DFT results

cubic NbZrBa2O6 in Fm-3m, no. 225 by MACE-MPA-0 (machine-learned potential) (remark: without LO-TO splitting) => top optical phonon 642 cm-1
orthorhombic ReWO6 in Pmma, no. 51, +3% uniaxial strain along [100] by PBE => density of states within about 0.4 eV of the Fermi level 0.137 states/eV per atom
trigonal Cd2SSe in P3m1, no. 156, -1.5% biaxial strain in the (11-20) plane by PBEsol => lowest optical phonon at the zone centre (negative if imaginary) 33.90 cm⁻¹
tetragonal PbRu2SrO6 in P4/mmm, no. 123, at 2 GPa by LDA => volume 12 Å³/atom
tetragonal InYN2 in P4/mmm, no. 123, +1% uniaxial strain along [110] by PBEsol (remark: doubtful) => density of states within about 0.2 eV of the Fermi level 0.038 states/eV per atom
WMo7N8 in P-6m2, -0.8% biaxial strain in the (0001) plane by PBE => strain normal to the (0001) plane 0.427 %
rock-salt lithium chloride, +1.5% biaxial strain in the (110) plane by PBE (remark: doubtful) => hole mass (harmonic mean over directions) 1.163 m_e
rhombohedral ZnMgO2 in R-3m, no. 166, +2.4% uniaxial strain along [0001] by PBE0@PBE => theoretical smallest direct gap 5.050 eV; vs experiment: ZnMgO2 (alloy, P63mc): band gap = 4.5 eV (film)
rock-salt scandium(III) nitride by PBE => volume 11 Å³/atom; vs experiment: volume = 11.46 Å³/atom (diffraction)
trigonal Ni3Y2LuSb3 in P3m1, no. 156, -1% uniaxial strain along [11-20] by PBE => mean transverse strain 0.261 %
rhombohedral CrReCo2O6 in R3, no. 146 by PBE+U => volume 11 Å³/atom
orthorhombic Si2CN4 in Aea2, no. 41 by HSE06@PBE => theoretical smallest direct gap 5.791 eV
trigonal YScN2 in P3m1, no. 156 by PBEsol => theoretical smallest direct gap 1.823 eV
TiS2 in P-3m1, +1% biaxial strain in the (0001) plane by PBE+D3(BJ) (remark: doubtful) => density of states within about 0.2 eV of the Fermi level 0.162 states/eV per atom
CsTlPb2F6 in R3, +1% biaxial strain in the (0001) plane by mBJ => theoretical smallest direct gap 5.295 eV
Al4PAs3 in Pmm2 by PBE (remark: doubtful) => hole mass (harmonic mean over directions) 0.266 m_e
B2 NbRu by PBEsol (remark: doubtful: the cell is unstable against strain in DFT) => elastic constant C11 172.9 GPa, elastic constant C12 298.8 GPa, elastic constant C44 76.50 GPa
orthorhombic SnMnCu2 in Ama2, no. 40 by PBEsol (remark: not the ground state) => longest distance from Cu to its first shell of neighbours 2.932 Å
rhombohedral PbSiAs2 in R3m, no. 160 by LDA => energy of formation 0.1 eV/atom
tetragonal SnMg2PF3 in P4/mmm, no. 123 by SevenNet-l3i5 (machine-learned potential) => volume 18 Å³/atom
cubic TiZrSr2O6 in Fm-3m, no. 225 by PBEsol => theoretical smallest direct gap 2.439 eV
trigonal AlYN2 in P3m1, no. 156 by PET-OMat-S+D3(BJ) (machine-learned potential) => lowest optical phonon at the zone centre (negative if imaginary) 36.89 cm⁻¹
cubic GaAlP2 in F-43m, no. 216 by revPBE (remark: doubtful: it includes the strain energy of another functional's geometry) => energy of formation -0.5 eV/atom
rock-salt silver monobromide by PBE+D3(BJ)+SOC (remark: without LO-TO splitting) => top optical phonon 88 cm-1; vs experiment: highest zone-centre phonon = 79 cm⁻¹ (290 K, far-infrared reflection)